Within DFT (r2SCAN), tetragonal Hf-Nb-Mn-Fe compound HfNbMnFe [No. 99] is found to have a logarithmic volume derivative of the magnetic moment of 3.49 and a K of 185 GPa.
EuZr4S8 [R-3m] was studied in DFT (r2SCAN), where its mean atomic volume equals 24.3 Å^3/atom.
monoclinic CoSbF5 [No. 15] was studied in r2SCAN+U, where its mean net atomic charge of Co from Bader analysis equals 1.57 e, its mean net atomic charge of Sb from Bader analysis equals 2.26 e and its mean net atomic charge of F from Bader analysis equals -0.77 e.
Within DFT (r2SCAN), ZrTaMn4 [R3m] is found to have a distance between nearest manganese atoms of 2.49 angstrom, a closest Zr–Mn contact distance of 2.89 angstrom and a closest Ta–Mn contact distance of 2.90 angstrom.
Within DFT (r2SCAN), monoclinic lithium hexafluorogallate [No. 15] is found to have a c-axis hole effective mass of 21 mₑ.
Within DFT (r2SCAN), Heusler ErPd2In is found to have a mean atomic volume of 18.8 Å^3/atom. As measured, ErPd2In (Fm-3m) has a volume of 18.63 Å³/atom (diffraction).
Within DFT (r2SCAN), trigonal silver zinc fluoride AgZnF6 [No. 163] is found to have a mean atomic volume of 12.4 Å^3/atom.
tetragonal gallium niobate [No. 109] was studied in DFT (r2SCAN), where its shear elastic modulus equals 97.3 GPa, its tensile modulus equals 255 GPa, its Poisson ratio equals 0.31, its density ρ equals 5.77 g/cm3, its K equals 220 GPa and its universal anisotropy index A^U equals 0.99.
hexagonal Ga-Bi compound Ga3Bi [No. 194] was studied in DFT (r2SCAN), where its DOS(E_F) equals 0.40 per eV per atom.
Tm5S7 [C2/m] was studied in DFT (r2SCAN), where its unscreened Drude ħω_p equals 2.27 eV, its minimum Drude plasma frequency over polarization directions equals 0.99 eV, its lowest plasmon frequency equals 1.28 eV, its spectral width of the transmission window above the plasmon equals 0.16 eV, its solar absorptivity of the opaque material equals 77 % and its VLT (10 nm film) equals 87 %.
Mg3RhGa3 [C2/m] was studied in DFT (r2SCAN), where its closest Rh–Ga contact distance equals 2.43 angstrom, its distance between nearest gallium atoms equals 2.55 angstrom, its closest Mg–Ga contact distance equals 2.73 angstrom and its closest Mg–Rh contact distance equals 2.76 angstrom.
L21 Cu2TiIn was studied in DFT (r2SCAN) (remark: metallic, and in good metals electrons carry most of the heat), where its electronic thermal conductivity from the Wiedemann–Franz law at 300 K equals 40 W/m-K, its B/G equals 2.55, its speed of sound (longitudinal) equals 5.04 km/s, its transverse sound velocity equals 2.56 km/s, its mean sound velocity v_m equals 2.87 km/s, its θ_D equals 347 K and its minimum lattice thermal conductivity κ_min equals 0.93 W/m-K.